Computed values

Sn4N2TeSe (P-6m2) / DFT-LDA / atomic volume 20.0 A^3/atom
Sc₂Sn₂O₇ (C2/m, No. 12) / LAK / atomic volume 14.7 A^3/atom
AgAu3Bi4O8 (R-3m) / DFT (PBEsol) / atomic volume 18.2 A^3/atom
Ca₂TaO₄ (I4/mmm, No. 139) / DFT-LDA / atomic volume 13.0 A^3/atom
Au (gold) (Fm3̄m, No. 225), -1.2% uniaxial deformation along [110] / PET-OMat-S (machine-learned potential) / atomic volume 17.9 A^3/atom [measured: unstrained Au (Fm-3m): volume 16.96 Å³/atom (diffraction)]
B2 W₀.₅Mo₀.₅, (001) biaxial strain, ε = -1% / TPSS / atomic volume 15.5 A^3/atom
CaAg₆Ge₂ (P4/mmm, No. 123), (001) biaxial strain, ε = -1% / HSE12s / atomic volume 19.4 A^3/atom
ordered PtSe₁.₈Te₀.₂ (Cm, No. 8), -1.2% uniaxial deformation along [001] / rev-vdW-DF2 / atomic volume 21.0 A^3/atom
Mo3Al2 (P4/mbm) / r2SCAN+rVV10 / atomic volume 15.1 A^3/atom
L10 AuCu, -0.8% uniaxial deformation along [110] / PET-MAD-S 1.6 (machine-learned potential) / atomic volume 14.6 A^3/atom [measured: unstrained AuCu (P4/mmm): volume 14.39 Å³/atom (diffraction)]
ScCoBC (Pmc2₁, No. 26) / r2SCAN+rVV10 / atomic volume 10.9 A^3/atom
K₂PdTe₂ (Cmc2₁, No. 36) / r2SCAN meta-GGA / atomic volume 33.8 A^3/atom
CuGe₄Se₃Te₂ (I4mm, No. 107) / PET-OMat-S (machine-learned potential) / atomic volume 23.8 A^3/atom
PtPd₂Ni₆ (C2/m, No. 12) / DFT (PBEsol) / atomic volume 12.0 A^3/atom
AgTeS2 (Pmn21), +2% biaxial strain in the (010) plane / r2SCAN meta-GGA / atomic volume 25.7 A^3/atom
Ta8Pb (I4/mmm) / r2SCAN meta-GGA / atomic volume 18.7 A^3/atom
MgAg₂TeSe₄ (Imma, No. 74) / r2SCAN meta-GGA / atomic volume 22.4 A^3/atom
BTe₃O₃F₁₅ (P6₃/m, No. 176), (0001) biaxial strain, ε = +3% / r2SCAN+D3(BJ) / atomic volume 15.0 A^3/atom [measured: unstrained BTe3O3F15 (P63/m): volume 15.40 Å³/atom (diffraction)]
Sr4Sb2O (I4mm) / AM05 / atomic volume 30.1 A^3/atom
Sc2S2Te (Immm) / DFT (PBEsol) / atomic volume 24.1 A^3/atom
ZnSnSSe (P6₃mc, No. 186) / rev-vdW-DF2 / atomic volume 26.7 A^3/atom
FeNi₄Cu₂ (C2/m, No. 12) / PET-OMat-S (machine-learned potential) / atomic volume 11.2 A^3/atom
V₂MoNi (P4/mmm, No. 123), at p = 1.5 GPa / DFT (PBEsol) / atomic volume 12.8 A^3/atom
HfCr₄Al₃ (P4/mmm, No. 123) / DFT (PBEsol) / atomic volume 14.4 A^3/atom